We ran PBEsol on ZrAu2 (I4/mmm, No. 139) and found that its length of lattice vector a is 3.542 Å and its lattice constant c is 8.730 Å. Experiment gives it a = 3.53 Å (MoSi2 type).

When α-cadmium phosphide is calculated with HSEsol, the E_f is -0.1 eV/atom. As measured, it has a formation enthalpy of -120 kJ/mol (298 K, thermochemical tables).

We ran r²SCANh on BiSbTeSe2 (R3m) and found that its calculated energy band gap is 1.0 eV. In experiments on BiSbTeSe2 (phase not stated), the band gap is 0.3 eV (single crystal, approximate, bulk gap of topological insulator).

We ran PET-MAD (a learned potential that was trained on r²SCAN), at its own relaxed structure and not DFT's on tetragonal strontium tungstate and found that its volume is 15 Å³ per atom.

When chalcopyrite copper gallium sulfide (I-42d, No. 122) is calculated with vdW-DF3-opt2, the E_f is -0.6 eV/atom.

We ran PBEsol on MgCu2-type ZrFe2 and found that its compression modulus is 176 GPa. In the lab, it shows a bulk modulus of 148.2 GPa (C15 Laves, polycrystal, corrected for porosity, ultrasonic pulse-echo).

When KOs2O6 (Fd-3m) is calculated with rVV10, the longitudinal elastic wave velocity is 5.93 km/s, the transverse sound velocity is 3.43 km/s and the Debye temperature θ_D is 460 K. When it is measured, the Debye temperature is 280 K (β-pyrochlore).

When RbCuZrSe3 (Cmcm, No. 63) is calculated with B3LYP, the volume is 27 Å³ per atom.

When zinc blende ZnS (F-43m, No. 216) is calculated with r2SCAN, the volume is 20 Å³ per atom. In experiments on it, the volume is 19.78 Å³/atom (diffraction).

We ran RPBE on thorium dioxide (Fm-3m, No. 225) and found that its elastic tensor component C33 is 339 GPa, its elastic tensor component C44 is 62.4 GPa and its elastic tensor component C66 is 62.4 GPa. In the lab, ThO2 (Fm-3m) shows a C44 of 79.7 GPa (fluorite, single crystal).

When lanthanum zirconate pyrochlore is calculated with vdW-DF-cx, the length of lattice vector a is 10.762 Å. As measured, La2Zr2O7 (Fd-3m) has a = 10.795 Å (powder XRD at ambient conditions).

When tungsten tetrachloride (C2/m, No. 12) is calculated with BEEF-vdW, the volume is 26 Å³ per atom.

We ran QSGW on CdIn2S4 (Fd-3m) (on the r2SCAN structure) and found that its calculated minimum direct band gap is 2.91 eV. Experimentally, CdIn2S4 (Fd-3m) has a smallest direct gap of 2.62 eV (300 K, absorption).

When B20 chromium monosilicide is calculated with BLYP, the local spin moment on Cr is 0.54 μB.

When CaZn2N2 (P-3m1) is calculated with r²SCANh, the calculated minimum direct band gap is 1.81 eV. When it is measured, the band gap is 1.8 eV (trigonal P-3m1, powder, 300 K, diffuse reflectance).

We ran revPBE on MAX-phase Ti2GeC and found that its elastic tensor component C33 is 277 GPa, its elastic tensor component C44 is 111 GPa and its elastic tensor component C66 is 102 GPa.